Calculations on Pb6S5Te (P2/m) with PBE yield a lattice parameter a of 7.470 Å, a b of 4.315 Å, a unit-cell parameter c of 10.58 Å, a mass density of 7.457 g/cm3, an average nearest-neighbor distance ⟨dNN⟩ of 3.016 Å and a mean interatomic distance between tellurium and its 6 nearest neighbouring atoms of 3.182 Å.
Calculations on Zn₂PI (#160) with PBEsol yield a theoretical energy band gap of 0.79 eV.
With PBEsol, we obtain for a B20 BeAu(001) slab (11.6 Å slab) an average DOS within approximately ±0.2 eV of the Fermi level of 0.216 states/eV per atom.
With PBE, we obtain for CuSi2P3 (P3m1) a lattice parameter a of 3.753 Å and a unit-cell parameter c of 9.095 Å.
With PET-MAD-S 1.6 (machine-learned potential), we obtain for arsenic on the germanium site (As_Ge) in GeSi₂ (#164) (on 1 of 8 sublattice sites) a substitution energy of 0.25 eV.
With r2SCAN, we obtain for an Al₃CuNiPt(110) slab (#99) (4.2 Å slab) an average nearest-neighbor distance ⟨dNN⟩ of 2.483 Å, a height difference between the highest and lowest nuclei in the film of 2.191 Å and a shortest interatomic distance of 2.393 Å.
With PBE+D3(BJ), we obtain for Sc substituting for W (site 2 of 2) in W3HfS8 (P-6m2) (1 in 9) a lattice parameter a of 3.275 Å, a unit-cell parameter c of 23.99 Å, an average distance from the dopant site to its 6 nearest neighbors of 2.541 Å and a ΔV_atom/V_atom of 1.729 %.
With EAM (force field), we obtain for a L1₀-ordered AgAu(110) slab (8.2 Å slab) a surface energy per unit area of 1.04 J/m^2.
Calculations on In₃PSb₂ (#119) with PBE yield a mean atomic volume of 32.9 Å^3/atom.
With PET-OMat-S (machine-learned potential), we obtain for iodine on the selenium site (I_Se) (6-fold site) in a sheet of Bi₂Sb₂As₂Se₂Te₇ (on 1 of 4 sublattice sites) a substitution energy of 0.11 eV.
Calculations on GaIn₅Se₆ (#8) with PBE+D3(BJ) yield an E_form of -0.49 eV atom⁻¹.
With SevenNet-0 (machine-learned potential), we obtain for CoPtNi (P3m1) a VRH shear modulus G of 75.92 GPa, a Young's modulus E in the Hill approximation of 206.5 GPa, an elastic stiffness constant C11 of 379.8 GPa, an elastic stiffness constant C12 of 200.2 GPa, an elastic stiffness constant C13 of 162.5 GPa and an elastic stiffness constant C33 of 402.8 GPa.
With rVV10, we obtain for GeBi₂Te₄ (#160) an elastic stiffness constant C13 of 23.26 GPa, an elastic stiffness constant C33 of 42.56 GPa, an elastic stiffness constant C44 of 25.76 GPa and a Poisson's ratio (Hill) of 0.254.
With PBE, we obtain for a 2D form of Re₃Te₂Se₂Br (#2) (1-layer) an IP of 5.81 eV.
With PBEsol, we obtain for the (11-20) surface of ScInN2 (R-3m) (6.5 Å film) an E_vac − E_CBM of 3.94 eV.
With PBEsol, we obtain for a L12 Co₃Ti(111) slab (#221) (4.1 Å slab) (remark: doubtful) an average nearest-neighbor distance ⟨dNN⟩ of 2.401 Å, a height difference between the highest and lowest nuclei in the film of 2.178 Å and a shortest interatomic distance of 2.373 Å.
With PBE, we obtain for the (010) surface of Bi2Sb2Se3Te3 (Cm) (8.4 Å film) an average nearest-neighbor distance ⟨dNN⟩ of 2.727 Å, a height difference between the highest and lowest nuclei in the film of 8.981 Å and a shortest interatomic distance of 2.568 Å.
Calculations on the neutral hafnium vacancy (V_Hf) in anatase hafnium oxide (30-atom host supercell, O-rich regime) with PBEsol (remark: doubtful: it includes the strain energy of another functional's geometry) yield a defect formation energy of 7.00 eV.
Calculations on rock-salt lithium hydride with r2SCAN yield a mean electronic dielectric constant ε∞ of 3.895. Measurements on it find an electronic permittivity of 3.61.
Calculations on a sheet of SbVS4 (P2/m) (2 layers) with SCAN (remark: doubtful) yield an E_vac − EF of 5.78 eV.
With HSE06@PBE, we obtain for a rock-salt potassium fluoride(001) slab (5.3 Å slab) a theoretical direct gap Eg,dir of 7.060 eV. Measurements on bulk KF (Fm-3m) find a band gap of 10.9 eV.
Calculations on a neutral W vacancy in a sheet of WS2 (36-atom cell) with HSE06@PBE yield an E_vac − E_CBM of 5.13 eV.
Calculations on a (0001) film of Si3N4 (about 7 Å thick, with As for the outermost N) with PBE+D3(BJ) yield an IP of 5.33 eV.
Calculations on a neutral S vacancy (site 4 of 6) in MoWS3Se (P3m1) (36-atom cell, from the pure elements) with PET-OMat-S+D3(BJ) (machine-learned potential) yield a defect formation energy of 3.54 eV.